Ti$_3$SiC$_2$ MAX phase(10-11) slab
functional: r²SCAN
surface energy σ: 2.32 J/m2

NaYMnWO6 (space group P21)
functional: r2SCAN+U
maximum atomic magnetic moment μ$_{max}$: 4.16 μB
net magnetization: 0.00 T
E(lowest non-FM order) − E(FM): -4 meV per magnetic atom

Mg$_4$BaSi$_3$ (space group P4/mmm)
functional: the RPA on formation and cohesion (on r2SCAN's orbitals)
cohesive energy E$_{coh}$ from ACFDT-RPA: 2.93 eV/atom
RPA energy of formation ΔE$_f$: -0.35 eV/atom

Mn$_2$P$_5$O$_{15}$ (space group P2/c)
functional: r2SCAN+U
remark: the magnetic order is undecided
net magnetization: 0.41 μB per atom

FeMnB$_2$ (space group Pmc2$_1$)
functional: PBEsol+DMFT at 600 K with a fixed double counting
DMFT magnetic-ion character of the band-edge states (lesser of the two edge values, 0 if there is no gap or a broad band defines it): 0.00 %

K2V3O8 (space group P4bm)
functional: r2SCAN+U
calculated direct band gap: 1.68 eV
expt.: optical gap = 0.5 eV (in the basal plane, ab-plane reflectance with Kramers-Kronig analysis)

P$_4$O$_7$Se (space group P-1)
functional: r2SCAN+rVV10
mean atomic volume: 15.6 A^3/atom

GaBeCuSe$_3$ (space group Cc)
functional: r2SCAN+rVV10
remark: the crystal is unstable
exothermicity of the O$_2$ uptake reaction: 8.62 eV per molecule

PbLa$_2$Te (space group P4/mmm)
functional: r2SCAN+rVV10
calculated electronic band gap: 0.00 eV

CuPdTi$_4$ (space group P4/mmm), double counting: fixed, bands: pbesol, kelvin: 600
functional: PBEsol+DMFT at 600 K with a fixed double counting, paramagnetic
calculated paramagnetic-phase band gap from dynamical mean-field theory: 0.0 eV
m*/m$_{DFT}$ from DMFT: 1.10
DMFT electronic specific heat coefficient per formula unit: 6.7 mJ/(mol K²)
largest persistent on-site moment along one axis in the paramagnetic DMFT solution: 0.10 μB
maximum instantaneous local moment along a single axis (DMFT): 1.67 μB

MgScO(BO3) (space group Pmc21)
functional: r²SCAN
calculated electronic band gap: 3.95 eV

Zn$_5$TeS$_4$ (space group I-4m2)
functional: r²SCAN
density: 4.56 g cm⁻³
E$_{compound}$ − E$_{competing}$ phases: 41 meV/atom
atomisation energy per atom: 3.00 eV/atom

MnHf$_3$N (space group Cmcm)
functional: r²SCAN
net magnetization: 0.00 μB per atom

cubic perovskite AlYO$_3$
functional: HSE06
calculated direct band gap: 5.08 eV
density: 5.48 g cm⁻³
E$_{compound}$ − E$_{competing}$ phases: 139 meV/atom
expt.: AlYO3 (orthorhombic, Pnma): density = 5.35 g/cm³ (single crystal, undoped)

Cd$_4$TeSe$_3$ (space group P-43m)
functional: r2SCAN+rVV10
formation energy: -0.66 eV/atom

ThNiSi3 (space group Cmmm)
functional: r²SCAN
calculated electronic band gap: 0.00 eV

Ga$_2$Mg$_2$Se$_5$ (space group P-3m1)
functional: r2SCAN+rVV10
density: 4.64 g cm⁻³
E$_{compound}$ − E$_{competing}$ phases: 8 meV/atom
atomisation energy per atom: 3.62 eV/atom

AlIn$_3$Sb$_4$ (space group P-43m)
functional: r2SCAN+rVV10
density: 5.47 g cm⁻³
E$_{compound}$ − E$_{competing}$ phases: 201 meV/atom
atomisation energy per atom: 2.87 eV/atom
density of states at the Fermi energy: 0.15 per eV per atom

Pd$_6$Li$_2$B (space group P4/mmm)
functional: r²SCAN
mean atomic volume: 14.2 A^3/atom

scheelite VScO$_4$
functional: r²SCAN
density: 4.25 g cm⁻³
E$_{compound}$ − E$_{competing}$ phases: 24 meV/atom
atomisation energy per atom: 6.46 eV/atom
expt.: VScO4 (I41/amd): density = 3600 kg/m³

FeO (space group C2/c), transition: Néel
functional: r2SCAN+U fit to orders
T_N^MF (total-energy mapping): 309 K
paramagnetic Curie temperature θ$_p$ by total-energy mapping of magnetic orders: -148 K
spin-wave bandwidth from exchange constants fitted to magnetic orderings: 52 meV
spin-wave speed c from a spin model fitted to the energies of magnetic orderings: 13.3 km/s
expt.: FeO (Fm-3m): Curie-Weiss temperature = -570 K (fit above 198 K; probably not exactly stoichiometric, magnetic susceptibility)

SnIn$_2$Te (space group I-42d)
functional: HSE06
net magnetization: 0.00 μB per atom

Mg3Ru2 (space group P4132), (100) surface
functional: r²SCAN
work function: 3.84 eV

MnB (space group Cmcm), (010) surface
functional: r²SCAN
surface energy σ: 2.29 J/m2